Computed values

r2SCAN+D3(BJ) predicts that a free-standing 2D crystal of rhombohedral PbHgSe2 in R3m, #160 (layer number N = 1) (remark: doubtful) has an electron affinity of 5.37 eV. LDA gives the (001) rutile SnO2 surface (6.4 Å thin film) an electron affinity of 6.46 eV. Experimentally, SnO2 (rutile, P42/mnm) has an electron affinity of 4.5 eV (approximate, from conduction band minimum versus vacuum). rev-vdW-DF2 predicts that a free-standing 2D crystal of rhombohedral GaTe in R3m, #160 (layer count 2) (remark: doubtful) has an electron affinity of 4.25 eV. HSE predicts that the (11-20) trigonal ordered Ge0.25Si0.75 surface in P3m1, #156 (film thickness: 3.9 Å, termination: H) has an electron affinity of 2.33 eV. LDA predicts that the (100) surface of rutile GeO2 in P42/mnm (6.7 Å film) has an electron affinity of 6.14 eV. GGA-PBEsol gives the (11-20) rhombohedral ordered In0.2Ga0.8P surface in R3m, #160 (5.9 Å thin film) an electron affinity of 4.98 eV. r2SCAN+rVV10 predicts that the (11-20) rhombohedral PbCdSeTe surface in R3m, #160 (6.4 Å thin film) has an electron affinity of 3.19 eV. PBE+D2 predicts that a sheet of 4H-SnS2 in P63mc (2 layers) has an electron affinity of 5.27 eV. Measurements on SnS2 (P-3m1) find an electron affinity of 4.16 eV (single crystal, 300 K, slight surface contamination, possible band bending, XPS and IPES). r²SCAN predicts that the (100) surface of In2BAlN4 in I-4 (11.4 Å film) has an electron affinity of 4.81 eV. r²SCAN predicts that the (11-20) trigonal ordered Sc0.5Ga0.5N surface in P3m1, #156 (8.4 Å thin film) has an electron affinity of 2.30 eV. LDA gives the (001) tetragonal Sc2GaN3 surface in I4/mmm, #139 (13.2 Å thin film) an electron affinity of 3.69 eV. GGA-PBEsol predicts that the (001) monoclinic ZnWO4 surface in P2/c, #13 (10.0 Å thin film) has an electron affinity of 4.79 eV. PBE+D3 predicts that the (010) monoclinic ordered Mg0.25Zn0.75S0.75Se0.25 surface in Cm, #8 (7.8 Å thin film) has an electron affinity of 3.21 eV. SCAN predicts that the (001) anatase-type ZrO2 surface (13.3 Å thin film) has an electron affinity of 2.54 eV. In experiments on ZrO2 (phase not stated), the electron affinity is 2.5 eV. HSE predicts that the (11-20) rhombohedral ordered Hg0.4Mg0.6S0.8Se0.2 surface in R3m, #160 (6.2 Å thin film) has an electron affinity of 3.58 eV. PBE0@PBE gives a free-standing 2D crystal of monoclinic InGa5Te6 in Cm, #8 (layer count 2) an electron affinity of 3.40 eV. rVV10 gives the (010) monoclinic SnGeSi surface in Cm, #8 (film thickness: 6.2 Å, termination: H) an electron affinity of 3.48 eV. HSE06@PBE gives the (010) monoclinic ordered In0.5Ga0.25Al0.25As surface in Cm, #8 (6.2 Å thin film) an electron affinity of 4.50 eV. HSE06@PBE predicts that a free-standing 2D crystal of 1T-SnSe2 in P-3m1, #164 (layer number N = 1) has an electron affinity of 5.02 eV. As measured, SnSe2 (P-3m1) has an electron affinity of 5.18 eV (n-type). HSE06@PBE predicts that a sheet of GaSe in P-6m2 (3 layers) has an electron affinity of 3.71 eV. Experimentally, GaSe (phase not stated) has an electron affinity of 3.35 eV. PBE+D3 gives the (11-20) surface of wurtzite CdO in P63mc (3.6 Å film) an electron affinity of 4.69 eV. HSE predicts that the (11-20) rhombohedral Mg2AsI surface in R3m, #160 (4.4 Å thin film) has an electron affinity of 3.12 eV. rSCAN predicts that the (110) cubic GaP surface (17.3 Å thin film) has an electron affinity of 4.31 eV. In the lab, it shows an electron affinity of 3.74 eV ((110) face, photoemission ionisation energy less the band gap). PBE+D3(BJ) gives a free-standing 2D crystal of monoclinic ZrSnS4 in P2/m, #10 (layer count 3) an electron affinity of 6.37 eV. GGA-PBEsol predicts that the (0001) beta-Si3N4 surface (5.9 Å thin film) has an electron affinity of 3.98 eV. When Si3N4 (amorphous) is measured, the electron affinity is 2.1 eV. rev-vdW-DF2 predicts that a sheet of In4TeSeS2 in Pm (2 layers) (remark: doubtful) has an electron affinity of 5.31 eV. LDA gives the (11-20) trigonal ordered InP0.5As0.5 surface in P3m1, #156 (6.3 Å thin film) an electron affinity of 4.45 eV. r²SCAN gives the (001) baddeleyite TiO2 surface (9.9 Å thin film) an electron affinity of 4.86 eV. When TiO2 (rutile, P42/mnm) is measured, the electron affinity is 3.9 eV (approximate). LDA predicts that the (11-20) trigonal Cd3S2Se surface in P3m1, #156 (8.5 Å thin film) has an electron affinity of 4.72 eV. r²SCAN predicts that the (001) surface plane of zabuyelite (Li2CO3) in C2/c, #15 (5.8 Å thin film) has an electron affinity of 0.60 eV. LDA predicts that the (11-20) CuPt-ordered GaP0.5As0.5 surface (5.9 Å thin film) has an electron affinity of 5.05 eV. PBE+D3(BJ) gives a free-standing 2D crystal of rhombohedral PbHgTe2 in R3m, #160 (layer count 3) (remark: doubtful) an electron affinity of 4.75 eV.